DFT results

SnSi<sub>2</sub> (Cm, #8) / GGA-PBE (remark: doubtful: it includes the strain energy of another functional's geometry) / formation energy 0.13 eV/atom
Fe2Pt2PdNi3 (Pmm2), -4.5% uniaxial strain along [001] / EAM (force field) / volume 12.3 Å³/atom
TaLaO<sub>4</sub> (P-4m2, #115) / GGA-PBEsol / volume 12.3 Å³/atom; vs experimental value: TaLaO4 (Cmc21): volume = 13.72 Å³/atom (diffraction)
BeBr2 (P3121) / r²SCAN / calculated band gap 5.87 eV
ZrHfO<sub>4</sub> (Pmmn, #59), +1.5% biaxial strain in the (001) plane / r²SCAN / energy relative to the unstrained cell 8.782 meV/atom / mean in-plane stress, positive in tension 8.650 GPa
Ti<sub>3</sub>Sr<sub>2</sub>BaO<sub>9</sub> (P-3m1, #164), +1% biaxial strain in the (11-20) plane / HSE / calculated band gap 3.24 eV
MnP-type IrSi (Pnma), +6.75% shear strain between [100] and [010] / MACE-MPA-0 (machine-learned potential) / lowest optical phonon at the zone centre (negative if imaginary) 60.51 cm⁻¹
AlInYP<sub>3</sub> (I4mm, #107) / PET-OMAD-S (machine-learned potential) (remark: without LO-TO splitting) / highest zone-center phonon frequency 319 cm-1
ZrWSiGe (Pmm2, #25) / revTPSS (remark: doubtful: it includes the strain energy of another functional's geometry) / formation energy -0.26 eV/atom
AlGaNP (P3m1, #156), -3% biaxial strain in the (0001) plane / DFT-LDA / volume 14.0 Å³/atom
In<sub>5</sub>RhCe (P4/mmm, #123) / MACE-MPA-0 (machine-learned potential) / volume 24.0 Å³/atom
TiGe<sub>2</sub>O<sub>6</sub> (C2, #5) / GGA-PBEsol / shortest distance from Ti to its first shell of neighbours 1.803 Å / longest distance from Ti to its first shell of neighbours 1.808 Å